Q: What does MACE-MPA-0 (machine-learned potential) give for vanadium iron gallium carbide (V3Fe3Ga2C2) in P-4m2?
A: The V/N is 11.5 Å3/atom.

Experimentally, Ge (Fd-3m) has a volume of 22.63 Å³/atom (298 K, diffraction).
Q: What does Tersoff (force field) give for R8 germanium (remark: doubtful: it relaxed to a cell whose proportions differ from the given one's by over 8%)?
A: The V/N is 20.7 Å3/atom.

Q: What does PBEsol give for Li4NCl in R-3m (-3% (0001) biaxial strain)?
A: The V/N is 11.7 Å3/atom.

Task: estimate the rigid-ion Morse (force field) result for magnesium zinc oxide (MgZnO2) in Cmmm (+1.6% (001) biaxial strain).
Answer: V/N 12.6 Å3/atom

When SiO2 (P3221) is measured, the volume is 12.58 Å³/atom (diffraction).
Q: What does PBE give for α-quartz SiO2 in P3221?
A: The V/N is 13.4 Å3/atom.

Q: What does PBEsol give for Ge2Sn3Si3 in R3m (under 1.5 GPa)?
A: The V/N is 25.3 Å3/atom.

Task: estimate the r2SCAN result for MgZnSi2As4 in I-4 (-3.6% uniaxial strain along [110]).
Answer: V/N 22.1 Å3/atom

Task: estimate the LDA result for SbB3O6 in C2.
Answer: V/N 10.6 Å3/atom

Q: What does r2SCAN give for indium scandium aluminum oxide (InScAl2O6) in P21/c (+0.5% (001) biaxial strain)?
A: The V/N is 11.0 Å3/atom.

Measurements on CoB (Pnma) at ambient pressure find a volume of 7.86 Å³/atom (diffraction).
Q: What does PET-MAD-S 1.6 (machine-learned potential) give for CoB (cobalt monoboride) in Pnma (under 2.5 GPa)?
A: The V/N is 7.5 Å3/atom.

Task: estimate the PBEsol result for RbWN2F in P4/mmm.
Answer: V/N 13.4 Å3/atom

Task: estimate the PBEsol result for Al6P5As in P-4m2 (under 2 GPa).
Answer: V/N 20.4 Å3/atom

Task: estimate the rigid-ion Morse (force field) result for cobalt nickel oxide (CoNi5O6) in P-3m1.
Answer: V/N 9.2 Å3/atom

Q: What does PBEsol give for TiIrSi2 in P21/m (+1% biaxial strain in the (001) plane)?
A: The V/N is 14.1 Å3/atom.

Task: estimate the CHGNet 0.3.0 (machine-learned potential) result for copper zinc oxide (CuZn2O3) in R3 (under 5 GPa).
Answer: V/N 11.7 Å3/atom

Task: estimate the r2SCAN result for cadmium mercury zinc sulfide (Cd3HgZn2S6) in Cm (+1.2% [100] uniaxial strain).
Answer: V/N 23.5 Å3/atom

Q: What does PBE+SOC give for PbSnSSe in R3m (-0.8% (0001) biaxial strain)?
A: The V/N is 27.1 Å3/atom.

Q: What does PET-OMAD-S (machine-learned potential) give for ZrSi3C3Sn in P3m1?
A: The V/N is 14.3 Å3/atom.

Q: What does PBE give for TiTaWVC2 in Pm (+1.5% uniaxial strain along [100])?
A: The V/N is 12.7 Å3/atom.

Task: estimate the PBE result for magnesium mercury zinc telluride (Mg2HgZn2Te5) in Cm (R3m atomic arrangement with 0% mixed pairs).
Answer: V/N 32.9 Å3/atom

Task: estimate the WC result for niobium titanium tin oxide (NbTi2SnO8) in Imm2.
Answer: V/N 11.4 Å3/atom

Task: estimate the PBEsol result for Sc3InN4 in Pm-3m.
Answer: V/N 11.6 Å3/atom

Q: What does rigid-ion Morse (force field) give for Ba2ZrSnO6 in Fm-3m?
A: The V/N is 14.4 Å3/atom.

When Mg (P63/mmc) is measured, the volume is 23.79 Å³/atom (diffraction).
Task: estimate the MEAM (force field) result for hcp elemental magnesium.
Answer: V/N 23.2 Å3/atom

Task: estimate the PBE+D3(BJ) result for InGa3SeS3 in P3m1 (-1% [0001] uniaxial strain).
Answer: V/N 23.2 Å3/atom

As measured, CsPbBr3 (Pm-3m) at ambient pressure has a volume of 40.45 Å³/atom (diffraction).
Q: What does PBEsol give for cubic caesium lead bromide in Pm-3m (under 1.5 GPa)?
A: The V/N is 37.9 Å3/atom.

Q: What does PBE give for strontium nickel arsenide (SrNi2As2) in I4/mmm (-1.2% (001) biaxial strain)?
A: The V/N is 18.3 Å3/atom.

Task: estimate the PBEsol result for calcium yttrium chromium oxide (CaY2CrO6) in R-3.
Answer: V/N 12.4 Å3/atom

Q: What does PBE+U give for lithium nickel copper fluoride (LiNi2Cu3F12) in Cmmm?
A: The V/N is 11.5 Å3/atom.

Q: What does MACE-MPA-0 (machine-learned potential) give for magnesium platinum titanium oxide (MgPtTiO4) in Imma (+2% [001] uniaxial strain)?
A: The V/N is 12.2 Å3/atom.

Task: estimate the PBE+D3(BJ) result for Nb2Mo2S3Se5 in P3m1.
Answer: V/N 19.4 Å3/atom

When Te (P3121) is measured, the volume is 33.99 Å³/atom (diffraction).
Task: estimate the PBE result for trigonal tellurium.
Answer: V/N 35.1 Å3/atom